Within r²SCAN, tetragonal ordered Sr0.5Ca0.5F2 (P4/mmm) is found to have a theoretical minimum vertical gap between the valence and conduction bands of 7.64 eV.
Within r2SCAN+U, BaZnMoF7 (P21/c) is found to have a theoretical minimum vertical gap between the valence and conduction bands of 4.49 eV.
Within r2SCAN+rVV10, tetragonal CaPbSe2 (P4/mmm) is found to have an effective mass of electrons of 0.16 m_0.
When Ca3Al2N4 (C2/c) is measured, the volume is 13.42 Å³/atom (293 K, diffraction). Within r²SCAN, orthorhombic Ca3Al2N4 (Pnnm) is found to have an atomic volume of 13.5 Å^3/atom.
Ba2BiAlSe5 (Cmc21) was studied in r2SCAN+rVV10 shifted to the HSE06 gap, where its theoretical absorption onset relative to the band gap equals 0.28 eV, its direct-transition absorption onset at α = 10 × 10⁴ cm⁻¹ equals 3.13 eV, its α_direct at λ = 589 nm equals 0.00 per μm and its ideal PCE at 0.5 μm absorber thickness (direct transitions only) equals 8.8 %.
Within r²SCAN, tetragonal Mg2Ni2Cu (P4/mbm) is found to have an interband part of Im ε(ω) at a photon energy of 3 eV of 14 and an interband part of Im ε(ω) at a photon energy of 5 eV of 4.6.
rhombohedral La4Ag2AuGa (R-3m) was studied in r²SCAN (remark: metallic, and in good metals electrons carry most of the heat), where its B/G equals 3.06, its P-wave velocity V_P equals 3.29 km s⁻¹, its transverse sound velocity equals 1.57 km s⁻¹, its mean sound velocity v_m equals 1.77 km s⁻¹, its θ_Debye equals 175 K and its lower limit of lattice thermal conductivity equals 0.39 W m-1 K-1.
Ti3Mo2Ir (Cmmm) was studied in r²SCAN (remark: metallic, and in good metals electrons carry most of the heat), where its B/G equals 3.21, its P-wave velocity V_P equals 5.51 km s⁻¹, its transverse sound velocity equals 2.58 km s⁻¹, its mean sound velocity v_m equals 2.91 km s⁻¹, its θ_Debye equals 349 K and its lower limit of lattice thermal conductivity equals 0.96 W m-1 K-1.
Within r2SCAN+rVV10, monoclinic K2NbCl4F2 (C2/m) is found to have a b-axis hole effective mass of 34 m_0 and an effective hole mass along the ab-plane normal of 36 m_0.
Within HSE06, C9H8BrIOSe (P21) is found to have a theoretical minimum vertical gap between the valence and conduction bands of 3.49 eV, a theoretical E_g (with SOC) of 3.46 eV and a theoretical direct gap E_g,dir with spin-orbit coupling included of 3.49 eV.
tetragonal LaRuPtGa2 (P4/nmm) was studied in r²SCAN, where its reflectance (λ = 450 nm) equals 48 %, its reflectance (λ = 550 nm) equals 58 %, its reflectance (λ = 633 nm) equals 57 % and its reflectance (λ = 650 nm) equals 58 %.
Within r²SCAN, hexagonal BaMg6Ga4 (P-6m2) is found to have a shear modulus of 33.4 GPa, a tensile modulus of 80.7 GPa, a Poisson's ratio ν of 0.21, a ρ of 3.82 g/cc, a hydrostatic bulk modulus of 45.9 GPa and an elastic anisotropy index Aᵁ of 0.37.
Mg2Ta2VO8 (C2/c) was studied in r2SCAN+U, where its effective electron mass at 25° to the ab-plane normal equals 2.6 m_0, its m_e* at 25° from a equals 3.9 m_0 and its effective electron mass in the b direction equals 9.7 m_0.
Within r²SCAN, orthorhombic CoNiCuGe2 (Pmma) is found to have a Co-3d N(E_F) per eV per Co atom of 0.69, a Ni-3d N(E_F) per eV per Ni atom of 0.50, a Cu-3d N(E_F) per eV per Cu atom of 0.11, a Ge-4s N(E_F) per eV per Ge atom of 0.033 and a Ge-4p N(E_F) per eV per Ge atom of 0.28.
Within r2SCAN+rVV10, orthorhombic BaTm2S4 (Pnma) is found to have a bulk modulus B of 71 GPa.
orthorhombic ordered Zr1.5Ti1.5Au (Pmm2) was studied in r²SCAN, where its DOS at the Fermi level equals 0.89 per eV per atom.
Within r2SCAN+rVV10, monoclinic RhBrCl2 (C2/m) is found to have an in-plane effective electron mass m*_e,∥ of 2.6 m_0, an electron density-of-states effective mass of 3.2 m_0, a CB effective density of states at 300 K of 1.5e+20 cm⁻³, an energy separation between the two lowest conduction bands of 0.00 eV, an effective mass of holes of 1.7 m_0 and an intralayer hole effective mass of 1.5 m_0.
monoclinic La4As2PSe (P2/m) was studied in r2SCAN+rVV10, where its mean ε2 over 800–2500 nm (interband only, no Drude term) equals 0.55.
Within r2SCAN+rVV10 shifted to the HSE06 gap, tetragonal In2TeSe4 (I4/m) is found to have a theoretical absorption onset relative to the band gap of 0.16 eV, a direct-transition absorption onset at α = 10 × 10⁴ cm⁻¹ of 2.41 eV, an α_direct at λ = 589 nm of 0.00 per μm and an ideal PCE at 0.5 μm absorber thickness (direct transitions only) of 16.5 %.
Within r2SCAN+rVV10 shifted to the HSE06 gap, Rb2CeYS4 (P2/m) is found to have a zero-frequency electronic refractive index of 1.99, an electronic contribution to the dielectric constant of 3.97, a 589 nm refractive index of 2.05, a long-wavelength birefringence of 0.080, a Δn at 589 nm of 0.093 and an Abbe number of 24.
Within r²SCAN, orthorhombic CrFe4Ga (Imma) is found to have a product of resistivity and electron mean free path along the least favourable axis of 21.3 ×10⁻¹⁶ Ω m² and a transport spin polarisation of 54 %.
monoclinic Cs3CeF7 (Cm) was studied in r²SCAN, where its avg. Bader vol. (Cs) equals 36.6 Å3, its avg. Bader vol. (Ce) equals 15.5 Å3 and its avg. Bader vol. (F) equals 17.2 Å3.
Within r²SCAN, Nb5CrRu4 (P4/mmm) is found to have a bulk modulus B of 233 GPa.
Within r²SCAN, SrZrTaIr2 (I-4m2) is found to have a reflectance (λ = 450 nm) of 43 %, a reflectance (λ = 550 nm) of 38 %, a reflectance (λ = 633 nm) of 43 % and a reflectance (λ = 650 nm) of 44 %.
Within r2SCAN shifted to the HSE06 gap, rhombohedral RbCa2NpO6 (R3) is found to have a n_⊥c (λ = 589 nm) of 1.99 and an index of refraction for c-polarized light (589 nm) of 1.97.
Within r²SCAN, orthorhombic Sc3Hf (Imm2) is found to have a Sc–Sc nearest-neighbor distance of 3.15 angstrom and a shortest Sc–Hf distance of 3.16 angstrom.
tetragonal La2NHTe (I-4m2) was studied in r²SCAN, where its C11 equals 142 GPa, its C12 equals 27.6 GPa, its C13 equals 39.6 GPa, its C33 equals 104 GPa, its C44 equals 26.8 GPa and its C66 equals 33.3 GPa.
monoclinic C10H22O2 (P21/c) was studied in r2SCAN+rVV10 shifted to the HSE06 gap, where its zero-frequency electronic refractive index equals 1.59, its electronic contribution to the dielectric constant equals 2.51, its 589 nm refractive index equals 1.60, its long-wavelength birefringence equals 0.015, its Δn at 589 nm equals 0.015 and its Abbe number equals 74.
Within HSE06, monoclinic CuTcCl6 (C2/m) is found to have a theoretical minimum vertical gap between the valence and conduction bands of 2.15 eV.
Within r²SCAN, tetragonal LaAuIn3 (I4mm) is found to have a formation energy from the elements of -0.62 eV per atom.
spinel CdAl2Se4 was studied in r²SCAN, where its EFG V_zz (Cd) equals 0.00 ×10²¹ V/m², its EFG V_zz (Al) equals -0.36 ×10²¹ V/m², its EFG asymmetry (Al) equals 0.00, its magnitude of the Al quadrupole coupling constant equals 1.27 MHz, its Al NQR frequency ν_NQR (highest line) equals 0.380 MHz and its EFG V_zz (Se) equals 2.54 ×10²¹ V/m².
Bi2NiGeO6 (R3) was studied in r2SCAN+U, where its shortest Ge–O distance equals 1.87 angstrom, its shortest Ni–O distance equals 2.02 angstrom and its shortest Bi–O distance equals 2.29 angstrom.